Calculated properties

hybrid DFT (HSE06) gives the tantalum platinum nitride Ta3PtN [No. 221] (remark: without LO-TO splitting) a maximum zone-center phonon frequency (no LO-TO splitting) of 670 cm-1.
DFT (r2SCAN) gives CrRh3 intermetallic [No. 194] (remark: without LO-TO splitting) a maximum zone-center phonon frequency (no LO-TO splitting) of 248 cm-1.
DFT (PBEsol) gives Ga3AlSbP3 [No. 6] (remark: without LO-TO splitting) a maximum zone-center phonon frequency (no LO-TO splitting) of 403 cm-1.
DFT (PBEsol) predicts that TiSnS2Se2 [No. 44] (remark: without LO-TO splitting) has a maximum zone-center phonon frequency (no LO-TO splitting) of 343 cm-1.
CHGNet 0.3.0+D3(BJ) (machine-learned potential) predicts that CdZnSeTe [No. 24] (at 2 GPa) (remark: doubtful: it relaxed to a cell whose proportions differ from the given one's by over 8%; without LO-TO splitting) has a maximum zone-center phonon frequency (no LO-TO splitting) of 193 cm-1.
rev-vdW-DF2 predicts that Tl2GeClBr3 [No. 71] (remark: without LO-TO splitting) has a maximum zone-center phonon frequency (no LO-TO splitting) of 122 cm-1.
DFT (r2SCAN) gives the nickel gallium fluoride NiGaF6 [No. 148] (remark: without LO-TO splitting) a maximum zone-center phonon frequency (no LO-TO splitting) of 632 cm-1.
DFT (r2SCAN) gives SmIr2Sn2 [I4/mmm] (remark: without LO-TO splitting) a maximum zone-center phonon frequency (no LO-TO splitting) of 229 cm-1.
DFT (PBEsol) gives the titanium tin carbide Ti3SnC [No. 221] (remark: without LO-TO splitting) a maximum zone-center phonon frequency (no LO-TO splitting) of 640 cm-1.
DFT (r2SCAN) predicts that the iron arsenide Fe5As [No. 65] (remark: doubtful: it relaxed to a cell whose proportions differ from the given one's by over 8%; without LO-TO splitting) has a maximum zone-center phonon frequency (no LO-TO splitting) of 290 cm-1.
GAM gives the tin indium oxide Sn3InO [No. 221] (remark: without LO-TO splitting) a maximum zone-center phonon frequency (no LO-TO splitting) of 112 cm-1.
MEAM (force field) gives CuPt4 intermetallic [No. 87] (remark: without LO-TO splitting) a maximum zone-center phonon frequency (no LO-TO splitting) of 172 cm-1.
DFT (PBEsol) gives AuGeAs2 [No. 12] (remark: without LO-TO splitting) a maximum zone-center phonon frequency (no LO-TO splitting) of 226 cm-1.
DFT (r2SCAN) predicts that Rh2CuAl [Fm-3m] (remark: without LO-TO splitting) has a maximum zone-center phonon frequency (no LO-TO splitting) of 306 cm-1.
rVV10 predicts that AgNCO [No. 11] (-3% uniaxial strain along [100]) (remark: without LO-TO splitting) has a maximum zone-center phonon frequency (no LO-TO splitting) of 2161 cm-1. In experiments on unstrained AgNCO (P21/m), the highest zone-centre phonon is 2152 cm⁻¹ (powder, FT-IR absorption).
SevenNet-0 (machine-learned potential) gives FeNi2S4 [C2/m] (remark: doubtful: it relaxed to a cell whose proportions differ from the given one's by over 8%; without LO-TO splitting) a maximum zone-center phonon frequency (no LO-TO splitting) of 338 cm-1.
hybrid DFT (HSE06) predicts that KB3S5 [P1] (-1.2% uniaxial strain along [010]) (remark: without LO-TO splitting) has a maximum zone-center phonon frequency (no LO-TO splitting) of 991 cm-1.
rVV10 predicts that CSbO3 [R-3m] (remark: without LO-TO splitting) has a maximum zone-center phonon frequency (no LO-TO splitting) of 1415 cm-1.
PET-OMat-S (machine-learned potential) predicts that V2Ni intermetallic [No. 69] (+1% biaxial strain in the (010) plane) (remark: without LO-TO splitting) has a maximum zone-center phonon frequency (no LO-TO splitting) of 271 cm-1.
hybrid DFT (HSE06) predicts that Mg3Er intermetallic [No. 225] (remark: doubtful; without LO-TO splitting) has a maximum zone-center phonon frequency (no LO-TO splitting) of 239 cm-1.
hybrid DFT (HSE06) predicts that AgIn2AsS2 [No. 119] (remark: without LO-TO splitting) has a maximum zone-center phonon frequency (no LO-TO splitting) of 298 cm-1.
DFT (r2SCAN) predicts that wurtzite ZnS [No. 186] (+2.25% shear strain between [1-100] and [0001]) (remark: without LO-TO splitting) has a maximum zone-center phonon frequency (no LO-TO splitting) of 339 cm-1. In experiments on unstrained ZnS (F-43m), the highest zone-centre phonon is 277.5 cm⁻¹ (16 K, Raman scattering).
DFT (r2SCAN) gives Ba2Bi2O2Se3 [No. 12] (remark: without LO-TO splitting) a maximum zone-center phonon frequency (no LO-TO splitting) of 545 cm-1.
DFT (r2SCAN) predicts that In3AsSb2 [P3m1] (remark: without LO-TO splitting) has a maximum zone-center phonon frequency (no LO-TO splitting) of 206 cm-1.